Q: What does GGA-PBEsol give for Si<sub>3</sub>As<sub>4</sub> (space group P-43m, No. 215)?
A: The calculated bandgap energy is 0.23 eV.

Q: What does PET-OMAD-S (machine-learned potential) give for Ir4Cu3Al (space group I4/mmm)?
A: The frequency of the lowest Γ-point optical mode (negative values denote imaginary frequencies) is 84.31 cm^-1.

Task: estimate the MACE-MPA-0 (machine-learned potential) result for Sc<sub>3</sub>PtNi<sub>2</sub> (space group P4/mmm, No. 123).
Answer: frequency of the lowest Γ-point optical mode (negative values denote imaginary frequencies) 75.09 cm^-1

Q: What does GGA-PBEsol give for Mo<sub>4</sub>W<sub>5</sub> (space group C2/m, No. 12) (-2% (001) biaxial strain)?
A: The average volume per atom is 15.2 A^3/atom.

Q: What does PET-MAD-S 1.6 (machine-learned potential) give for InGaAl8As4Sb6 (space group Pm)?
A: The average volume per atom is 27.2 A^3/atom.

Q: What does GGA-PBEsol give for Pb<sub>4</sub>CdTe<sub>5</sub> (space group C2/m, No. 12)?
A: The average volume per atom is 32.1 A^3/atom.

Task: estimate the PET-MAD-S 1.6+D3(BJ) (machine-learned potential) result for C<sub>28</sub>H<sub>12</sub>F<sub>4</sub>N<sub>4</sub>O<sub>2</sub>S<sub>2</sub> (space group P-1, No. 2) (under 3 GPa).
Answer: frequency of the lowest Γ-point optical mode (negative values denote imaginary frequencies) 61.49 cm^-1

Q: What does GGA-PBEsol give for KO (space group Cmce) (+0.75% uniaxial strain along [100])?
A: The harmonic mean of the directional hole effective masses is 3.772 m0, the strain energy E<sub>s</sub> is 0.140 meV/atom and the uniaxial stress σ (positive in tension) is 0.413 GPa.

Task: estimate the GGA-PBEsol result for RuPt2AgCu4 (space group R-3m) (+1% biaxial strain in the (11-20) plane).
Answer: calculated bandgap energy 0.00 eV

Task: estimate the r²SCAN+D3(BJ) result for C<sub>10</sub>H<sub>2</sub>CuF<sub>12</sub>O<sub>4</sub> (space group P-1, No. 2) (under 4 GPa).
Answer: average volume per atom 9.6 A^3/atom
In experiments on C10H2CuF12O4 (P-1) at ambient pressure, the volume is 12.02 Å³/atom (100 K, diffraction).

Q: What does HSE give for anatase titanium dioxide (shear strain of +3.38% between the [001] and [100] directions)?
A: The average nearest-neighbor distance ⟨d<sub>NN</sub>⟩ is 1.928 Å, the minimum distance from Ti to its nearest neighbors is 1.927 Å and the longest Ti–neighbour distance in the first coordination sphere is 1.981 Å.

Task: estimate the GGA-PBEsol result for GaAl<sub>4</sub>BAs<sub>6</sub> (space group P3m1, No. 156).
Answer: Voigt–Reuss–Hill shear modulus 41.93 GPa, modulus of elasticity (Hill average) 106.3 GPa, single-crystal elastic constant C11 133.5 GPa, single-crystal elastic constant C12 48.43 GPa and single-crystal elastic constant C13 40.62 GPa

Q: What does MACE-MPA-0+D3(BJ) (machine-learned potential) give for C8H10Se4 (space group P21)?
A: The Voigt–Reuss–Hill shear modulus is 2.68 GPa, the modulus of elasticity (Hill average) is 7.23 GPa and the VRH Poisson's ratio is 0.351.

Task: estimate the rVV10 result for C<sub>6</sub>H<sub>8</sub>Cl<sub>6</sub>Cu<sub>2</sub>N<sub>4</sub> (space group P-1, No. 2) (remark: not the ground state).
Answer: calculated bandgap energy 0.23 eV

Q: What does HSE give for Cs3KRb2O6 (space group Imm2) ((001)-plane biaxial strain: +2.4%)?
A: The calculated direct band gap is 3.100 eV, the harmonic mean of the directional hole effective masses is 2.446 m0, the strain energy E<sub>s</sub> is 3.839 meV/atom and the mean in-plane stress σ<sub>∥</sub> (positive = tensile) is 1.150 GPa.

Task: estimate the HSE result for Ni2Cu4Al (space group R3m) (-0.8% biaxial strain in the (0001) plane).
Answer: N(E) within ~0.2 eV of E<sub>F</sub> 0.273 states/eV per atom and maximum local spin moment 1.085 μ_B